Simulation summary

Formula & Symmetry & System & Theory & Remark & Result & lab value \\
\hline
Al2NP & P3m1 & - & PBE & without LO-TO splitting & highest Γ-point phonon frequency 636 cm^-1 & - \\
beta-tridymite SiO2 & P6_3/mmc & - & revPBE+D3(BJ) & - & enthalpy of formation -2.66 eV/atom & SiO2 (phase not stated): formation enthalpy -910.7 kJ/mol (298 K) \\
C1 N2 Ti2 Zr1 & I4/mmm & - & PET-OMAD-S (machine-learned potential) & - & elastic modulus C44 127.7 GPa; ν_VRH 0.235; longitudinal acoustic velocity (polycrystalline average) 8.739 km s⁻¹; aggregate shear-wave velocity VS 5.145 km s⁻¹; elastic-constant Debye temperature TD 775.2 K & - \\
Nb2O5 & Pmmn & (010) surface, 12.9 Å film & PBE & doubtful: it includes the strain energy of another functional's geometry & specific surface energy 0.47 J/m² & - \\
C1 N2 Zr3 & P-1 & O at the N position (O_N) (site 1 of 3), 1/8 substitution & PBEsol & - & DOS near EF (about ±0.4 eV) 0.286 states/eV per atom & - \\
Al2 Ge2 Sr1 Zr1(010) surface & Imm2 & 6.4 Å thick layer & PBE & - & workfunction 3.74 eV & - \\
Nb1 S4 W1 & P-6m2 & - & LDA & - & DOS near EF (about ±0.4 eV) 0.364 states/eV per atom & - \\
Al2 Co2 Ga1(11-20) surface & P3m1 & 4.0 Å thick layer & PBE & doubtful: it includes the strain energy of another functional's geometry & specific surface energy 1.79 J/m² & - \\
Sr2ZrTiO6 & I4/m & Ca substituting for Sr, 1 in 6 & r²SCAN & - & calculated widest band gap in the vicinity of the Fermi level 3.158 eV; calculated ε(lowest unoccupied) − ε(highest occupied) 3.158 eV & - \\
Cd1 Mg2 O4 Zn1(010) surface & Cm & 5.1 Å thick layer & HSE06 & - & calculated lowest direct bandgap 3.191 eV & - \\
N2 P2 Sn3 & P2_1/m & Se at the P position (Se_P) (5-fold site), 1/8 substitution & PBEsol & - & length of lattice vector a 8.244 Å; unit-cell parameter b 3.953 Å; length of lattice vector c 9.374 Å; average nearest-neighbor distance at the 5-coordinate dopant site 2.812 Å; per-atom volume change ΔV/V0 1.963 % & - \\
Mo5As4 & I4/m & - & PBEsol & - & DOS near EF (about ±0.2 eV) 0.468 states/eV per atom & - \\
β-GaSe & P63/mmc & sheet, 3 layers & PBE+D3(BJ) & - & calculated energy gap 1.29 eV & GaSe (P63/mmc): band gap 3.0 eV (film, doped, 2 layers, 77 K, scanning tunnelling spectroscopy) \\
Ti2CO2 & I-4m2 & (100) surface, 6.5 Å film & PBEsol & - & calculated energy gap 0.00 eV & - \\
Sr4BiSb & I4mm & - & PBEsol & - & enthalpy of formation -0.84 eV/atom & - \\
C1 Si1 & P6_3/mmc & neutral H interstitial defect (H_i), 48-atom supercell & PBE & doubtful & DOS near EF (about ±0.4 eV) 0.043 states/eV per atom & - \\